Simulation summary

Q: What does LDA give for S (sulfur) [P3_221] (pressurized to 1.5 GPa)?
A: The computed energy band gap is 1.89 eV.
Experimentally, S (native sulfur, Fddd) at ambient pressure has a band gap of 2.6 eV (approximate).

Q: What does HSE06 give for PtAl5 [P-3m1]?
A: The computed energy band gap is 0.00 eV.

Task: estimate the PBEsol result for TeSe [P6_3mc].
Answer: computed energy band gap 0.00 eV
Experiment gives Se0.5Te0.5 (alloy, P3121) an optical gap of 0.75 eV (approximate, nominal composition, optical absorption).

Q: What does M05 give for La2Zr2O7 (lanthanum zirconate) [Fd-3m]?
A: The computed energy band gap is 6.83 eV.

Q: What does HSE06 give for CoIrAg14 [Cmmm]?
A: The computed energy band gap is 0.00 eV.

Q: What does PBEsol give for NiAuSn8 [C222] ((001)-plane biaxial strain: -2%)?
A: The computed energy band gap is 0.00 eV.

Q: What does GW (G0W0 from HSE06) give for Cd5MgSTe5 [Pmm2]?
A: The computed energy band gap is 2.02 eV.

Q: What does rVV10 give for RbTaCl6 [Cmme] (pressurized to 2.5 GPa)?
A: The computed energy band gap is 1.23 eV.

Task: estimate the WC result for ordered CdSe0.5Te0.5 [P3m1] (remark: doubtful: the gap is so narrow that the bands may be crossed or inverted).
Answer: computed energy band gap 0.09 eV

Q: What does HSE06 give for M'-YTaO4 [P2/c]?
A: The computed energy band gap is 5.63 eV.
When YTaO4 (P2/c) is measured, the optical gap is 5.1 eV (at an unstated temperature, from absorption and luminescence, on a powder).

Task: estimate the r2SCAN+D3(BJ) result for SO2 [P21].
Answer: computed energy band gap 2.74 eV

Q: What does rVV10 give for C2HCl5 [Pnma] (at 1.5 GPa)?
A: The computed energy band gap is 4.09 eV.

Q: What does vdW-DF-cx give for MgZn5O6 [C222] (-0.8% biaxial strain in the (010) plane)?
A: The computed energy band gap is 1.21 eV.

Q: What does PBEsol give for Ta4Nb3W [P4/mmm] (+1.6% uniaxial deformation along [100], cell otherwise fixed)?
A: The computed energy band gap is 0.00 eV.

Q: What does GW (G0W0 from PBEsol) give for C14H14F2N2OZn [P-1]?
A: The computed energy band gap is 3.82 eV.

Task: estimate the LDA result for NiRe2O8 [P-3] (spins up-up-down).
Answer: computed energy band gap 1.08 eV

Q: What does evGW0@r2SCAN give for MgGa2O4 (magnesium gallate) [Pnma]?
A: The computed energy band gap is 5.50 eV.

Task: estimate the HSE06 result for Zr4C2SbS [P-6m2].
Answer: computed energy band gap 0.00 eV

Q: What does OFR2 give for HfRh5 [Cmmm] (pressurized to 4 GPa)?
A: The computed energy band gap is 0.00 eV.

Q: What does HSE06 give for Ge3SeTe2 [P3m1]?
A: The computed energy band gap is 0.75 eV.

Q: What does CAM-B3LYP give for C22H18N4O6S2 [P2_1/c] (uniaxial strain ∥ [100]: +0.5%) (remark: doubtful: the k-mesh, or the interpolation on it, may be too coarse)?
A: The computed energy band gap is 4.48 eV.

Q: What does optB86b-vdW give for CrRh2Sn [Fm-3m]?
A: The computed energy band gap is 0.00 eV.

Task: estimate the TASK result for Xe (xenon) [Im-3m].
Answer: computed energy band gap 10.02 eV
Measurements on Xe (solid) find a band gap of 9.3 eV (solid, at zero pressure).

Q: What does PBEsol give for ScMnCl5 [C2/c] (moments alternating up-down-up-down)?
A: The computed energy band gap is 2.34 eV.